DFT results

H2AlBr5 (space group No. 1) | PET-OMat-S+D3(BJ) (machine-learned potential) (remark: without LO-TO splitting) | maximum zone-center phonon frequency (no LO-TO splitting): 2275 cm⁻¹
barium strontium tantalum oxide (Ba3SrTa2O9) (space group No. 164), biaxially strained by +1.2% in the (10-10) plane | HISS (remark: without LO-TO splitting) | maximum zone-center phonon frequency (no LO-TO splitting): 865 cm⁻¹
mercury telluride (HgTe) (space group No. 154) | r²SCAN (remark: without LO-TO splitting) | maximum zone-center phonon frequency (no LO-TO splitting): 176 cm⁻¹ [observed: HgTe (zinc blende, F-43m): highest zone-centre phonon = 116 cm⁻¹ (film, 1.5 K, resonant Raman scattering)]
In2AlGaP2Sb2 (space group No. 8), biaxially strained by -2.4% in the (010) plane | HSE06 (remark: without LO-TO splitting) | maximum zone-center phonon frequency (no LO-TO splitting): 375 cm⁻¹
copper mercury lead sulfide (Cu2HgPbS4) (space group No. 121), biaxially strained by +2% in the (001) plane | WC (remark: without LO-TO splitting) | maximum zone-center phonon frequency (no LO-TO splitting): 297 cm⁻¹
CdCoNiPb (space group F-43m), on the lattice of CdRhNiPb | SevenNet-0 (machine-learned potential) (remark: without LO-TO splitting) | maximum zone-center phonon frequency (no LO-TO splitting): 130 cm⁻¹
In4BiSb2Se (space group No. 121), biaxially strained by +1% in the (100) plane | PET-OMAD-S (machine-learned potential) (remark: without LO-TO splitting) | maximum zone-center phonon frequency (no LO-TO splitting): 173 cm⁻¹
TiNbZn2 (space group P4/mmm), +2% uniaxial strain along [100] | r²SCAN (remark: without LO-TO splitting) | maximum zone-center phonon frequency (no LO-TO splitting): 293 cm⁻¹
W5Mo3 intermetallic (space group No. 6) | EAM (force field) (remark: without LO-TO splitting) | maximum zone-center phonon frequency (no LO-TO splitting): 319 cm⁻¹
wurtzite GaP (space group No. 186), external pressure of 2 GPa | PBEsol (remark: without LO-TO splitting) | maximum zone-center phonon frequency (no LO-TO splitting): 377 cm⁻¹ [observed: GaP (F-43m) at ambient pressure: highest zone-centre phonon = 364.2 cm⁻¹ (far-infrared ellipsometry)]
molybdenum zirconium nitride (MoZr2N) (space group No. 71) | PET-MAD-S 1.6 (machine-learned potential) (remark: without LO-TO splitting) | maximum zone-center phonon frequency (no LO-TO splitting): 688 cm⁻¹
Ag2SnGeBr6 (space group No. 146), under uniaxial strain of -4.5% in the [0001] direction, other dimensions fixed | PET-MAD-S 1.6+D3(BJ) (machine-learned potential) (remark: without LO-TO splitting) | maximum zone-center phonon frequency (no LO-TO splitting): 182 cm⁻¹
HfSn3SSe7 (space group P3m1) | HSE06+D3(BJ) (remark: without LO-TO splitting) | maximum zone-center phonon frequency (no LO-TO splitting): 333 cm⁻¹
sodium silver fluoride (NaAgF6) (space group No. 148), +2% uniaxial strain parallel to [1-100] | r²SCAN (remark: without LO-TO splitting) | maximum zone-center phonon frequency (no LO-TO splitting): 636 cm⁻¹
indium aluminum phosphide (In2Al3P5) (space group No. 119), external pressure of 3 GPa | PET-OMat-S (machine-learned potential) (remark: without LO-TO splitting) | maximum zone-center phonon frequency (no LO-TO splitting): 454 cm⁻¹
Ga2Al2P3N (space group No. 160) | r²SCAN (remark: without LO-TO splitting) | maximum zone-center phonon frequency (no LO-TO splitting): 602 cm⁻¹
Al3N2P (space group No. 156), under +1.5% shear between [0001] and [11-20] | r²SCAN (remark: without LO-TO splitting) | maximum zone-center phonon frequency (no LO-TO splitting): 785 cm⁻¹
YZnAsS (space group R-3m), on the lattice of YZnPS | HSE06+D3(BJ) (remark: without LO-TO splitting) | maximum zone-center phonon frequency (no LO-TO splitting): 311 cm⁻¹
yttrium scandium oxide (Y3Sc5O4) (space group No. 5) | PBEsol (remark: without LO-TO splitting) | maximum zone-center phonon frequency (no LO-TO splitting): 466 cm⁻¹
zirconium selenide (ZrSe2) (space group No. 122) | r²SCAN (remark: without LO-TO splitting) | maximum zone-center phonon frequency (no LO-TO splitting): 268 cm⁻¹
hexagonal Ni3Sn | HSE06 (remark: without LO-TO splitting) | maximum zone-center phonon frequency (no LO-TO splitting): 263 cm⁻¹
super-Cmcm InSb | MACE-MPA-0 (machine-learned potential) (remark: doubtful: it relaxed to a cell whose proportions differ from the given one's by over 8%; without LO-TO splitting) | maximum zone-center phonon frequency (no LO-TO splitting): 132 cm⁻¹ [observed: InSb (zinc blende, F-43m): highest zone-centre phonon = 180 cm⁻¹ (Raman spectroscopy)]
zinc cadmium oxide (ZnCdO2) (space group No. 123), +2.4% uniaxial strain parallel to [001] | vdW-DF2 (remark: without LO-TO splitting) | maximum zone-center phonon frequency (no LO-TO splitting): 389 cm⁻¹
L10 NiPd (space group No. 123) | PET-OMat-S (machine-learned potential) (remark: without LO-TO splitting) | maximum zone-center phonon frequency (no LO-TO splitting): 238 cm⁻¹
L12 NbRh3, biaxially strained by +3% in the (110) plane | HSE06 (remark: without LO-TO splitting) | maximum zone-center phonon frequency (no LO-TO splitting): 245 cm⁻¹
RbK5P2 (space group P3m1), +1.5% biaxial strain in the (0001) plane | Hartree-Fock (remark: without LO-TO splitting) | maximum zone-center phonon frequency (no LO-TO splitting): 184 cm⁻¹
Li2HgSnSeTe3 (space group No. 8), +1.6% uniaxial strain parallel to [010] | r²SCAN (remark: without LO-TO splitting) | maximum zone-center phonon frequency (no LO-TO splitting): 348 cm⁻¹
stannite Cu2CdSiTe4 (space group No. 121), biaxially strained by +2% in the (110) plane | SevenNet-l3i5+D3(BJ) (machine-learned potential) (remark: without LO-TO splitting) | maximum zone-center phonon frequency (no LO-TO splitting): 344 cm⁻¹
titanium iridium silicide (Ti2IrSi2) (space group No. 71) | PET-OMat-S (machine-learned potential) (remark: without LO-TO splitting) | maximum zone-center phonon frequency (no LO-TO splitting): 529 cm⁻¹
Na2ZnGeTe4 (space group No. 82) | r²SCAN (remark: without LO-TO splitting) | maximum zone-center phonon frequency (no LO-TO splitting): 226 cm⁻¹
CsRb3K2Tl2Te4 (space group No. 6) | r²SCAN (remark: without LO-TO splitting) | maximum zone-center phonon frequency (no LO-TO splitting): 122 cm⁻¹
Pt2CoIn intermetallic (space group No. 123) | r²SCAN (remark: without LO-TO splitting) | maximum zone-center phonon frequency (no LO-TO splitting): 194 cm⁻¹